formula & symmetry & case & method & remark & computed direct band gap [eV] & experimental value \\
\hline
Cd1 O3 Zr1 & R3c, no. 161 & - & mBJ & - & 4.627 & - \\
Nb2 O5 & Pbam, no. 55 & - & HSE06@PBE & - & 4.437 & Nb2 O5 (orthorhombic, Pbam): band gap 3.5 eV \\
Al1 Ga1 O3 & P2$_1$, no. 4 & -0.75% [100] uniaxial strain & GW (G₀W₀@PBE) & - & 6.006 & Al1 Ga1 O3 (alloy, R-3c): band gap 6.45 eV (film, XPS energy-loss onset) \\
Ru4 Si3 Sn1 & R3, no. 146 & - & LAK & - & 0.352 & - \\
Hg1 Te1 & P3$_2$21, no. 154 & ε$_{biax}$ = +1% in the (0001) plane & HSE06@PBE & - & 1.324 & unstrained Hg1 Te1 (F-43m): band gap 0 eV (a semimetal, at an unstated temperature) \\
O4 Ti1 Zr1 & Cmmm, no. 65 & - & DFT (LDA) & - & 2.302 & O4 Ti1 Zr1 (alloy, Pbcn): band gap 3.65 eV (diffuse reflectance at room temperature) \\
O6 Pb1 Sr2 Zr1 & Pmm2, no. 25 & - & DFT (LDA) & - & 1.214 & - \\
Bi4Te2Se & R-3m & +1.6% uniaxial strain along [1-100] & PBE+D3(BJ) & doubtful: the gap is so narrow that the bands may be crossed or inverted & 0.045 & - \\
Ge3Si3N8 & R3 & -1.2% uniaxial strain along [0001] & HSE06@PBE & - & 4.714 & - \\
cubic RbPbBr$_3$ & - & at a pressure of 4 GPa & DFT-PBE & - & 1.122 & - \\
O4 Sn1 Zr1 & C2, no. 5 & ε$_{biax}$ = +0.5% in the (001) plane & LAK & - & 3.303 & - \\
Al4P3As & Amm2 & -3.6% biaxial strain in the (001) plane, other dimensions held & PBE0@PBE & - & 2.648 & - \\
4H-SiC & P6$_3$mc, no. 186 & (0001) plane strained biaxially by +2.4%, remaining dimensions unchanged & DFT (r2SCAN) & - & 3.744 & unstrained SiC (3C, F-43m): smallest direct gap 6.0 eV (298 K) \\
WTeO6 & R-3 & +3% biaxial strain in the (0001) plane, other dimensions held & DFT-PBE & - & 1.672 & - \\
Al1 Ga3 P4 & Amm2, no. 38 & - & GW (G₀W₀@PBE) & - & 2.155 & - \\
Ge1 N8 Si5 & R-3m, no. 166 & at a pressure of 3 GPa & HSE06@PBE & - & 3.761 & - \\
In1 N3 Sc2 & Immm, no. 71 & ε$_{biax}$ = +1.2% in the (001) plane & RPBE & - & 1.718 & - \\
C1 O2 Ti2 & I-4m2, no. 119 & +2% [100] uniaxial strain & DFT (r2SCAN) & - & 1.226 & - \\
Cu2 Ga1 O4 Sc1 & P-3m1, no. 164 & - & DFT-PBE & - & 1.335 & - \\
Cs2KInI6 & Fm-3m & -1.2% biaxial strain in the (001) plane & DFT-PBEsol & - & 1.298 & - \\
Ca1 Mg2 Sb2 & P-3m1, no. 164 & ε$_{biax}$ = -1.5% in the (0001) plane & MS2 & - & 2.088 & - \\
Ga1 O4 P1 & C222$_1$, no. 20 & +1.6% [010] uniaxial strain & B3LYP & - & 6.725 & unstrained Ga1 O4 P1 (P3121): band gap 7.1 eV \\
Cd8SSe7 & Pm & +2.25% shear strain between [100] and [001] & DFT-PBE & - & 0.817 & - \\
BaB2SnO6 & R-3 & - & DFT-PBEsol & - & 4.157 & - \\
Ga1 N6 Sc5 & P-6m2, no. 187 & - & hybrid DFT (HSE06) & - & 2.601 & - \\
Pb2BrI3 & P3m1 & - & GW (G₀W₀@PBE) & - & 3.149 & - \\
Al2 As1 In2 P3 & R3m, no. 160 & ε$_{biax}$ = -1.2% in the (0001) plane & DFT-PBE & - & 1.269 & - \\
La2 Lu1 O6 Sc1 & Pm, no. 6 & - & DFT-PBEsol & - & 3.650 & - \\
Al1 Ga1 In1 N3 & P3m1, no. 156 & ε$_{biax}$ = -1.5% in the (0001) plane & HSE06@PBE & - & 1.786 & - \\
C1 Ge1 & P3m1, no. 156 & ε$_{biax}$ = -4.5% in the (0001) plane & GFN1-xTB (tight binding) & - & 3.112 & - \\
Bi1 Sb3 Se6 & - & atomically thin sheet & revPBE & - & 0.942 & - \\
Be1 Cd2 Se4 Zn1 & Pmm2, no. 25 & - & HSE06@PBE & - & 2.093 & - \\